[PET-OMat-S (machine-learned potential)] delta-SnAu (remark: without LO-TO splitting): highest zone-center phonon frequency = 153 cm⁻¹
[GFN1-xTB (tight binding)] Bi₄SeTe₅ (space group R3̄m), -0.8% [11̄00] uniaxial strain (remark: without LO-TO splitting): highest zone-center phonon frequency = 214 cm⁻¹
[DFT (LDA)] ScY₂MgAs (space group P4/mmm) (remark: without LO-TO splitting): highest zone-center phonon frequency = 392 cm⁻¹
[DFT-r2SCAN] HgCdMg₂S₂Se₂ (space group Pmm2), +3% biaxial (010) strain at constant perpendicular cell length (remark: without LO-TO splitting): highest zone-center phonon frequency = 294 cm⁻¹
[PET-OMat-S (machine-learned potential)] AgZr₂Hf (space group P4/mmm) (remark: without LO-TO splitting): highest zone-center phonon frequency = 180 cm⁻¹
[DFT-HSE06] Cs4Sn3PbSb4 (space group P3m1), -2.4% biaxial strain in the (10-10) plane (remark: without LO-TO splitting): highest zone-center phonon frequency = 167 cm⁻¹
[DFT-r2SCAN] CsCl-type FeSi, +2% biaxial (111) strain at constant perpendicular cell length (remark: without LO-TO splitting): highest zone-center phonon frequency = 336 cm⁻¹ [measured: unstrained FeSi (cubic B20, P213): highest zone-centre phonon 454 cm⁻¹ (single crystal, 4 K, far-infrared reflectivity)]
[r²SCAN+D3(BJ)] PNO₂F₆ (space group C2/m), P = 1 GPa (remark: without LO-TO splitting): highest zone-center phonon frequency = 2446 cm⁻¹
[rVV10] 1T-PtSe₂, +1% [112̄0] uniaxial strain (remark: without LO-TO splitting): highest zone-center phonon frequency = 205 cm⁻¹
[DFT-r2SCAN] Heusler alloy Ru₂TiGe (remark: without LO-TO splitting): highest zone-center phonon frequency = 254 cm⁻¹
[DFT-PBEsol] ScO₂ (space group C2/m), -1.5% [100] uniaxial strain (remark: without LO-TO splitting): highest zone-center phonon frequency = 948 cm⁻¹
[DFT-PBEsol] Mg2Cd2SSe3 (space group P3m1), +2% biaxial strain in the (11-20) plane, other dimensions held (remark: without LO-TO splitting): highest zone-center phonon frequency = 331 cm⁻¹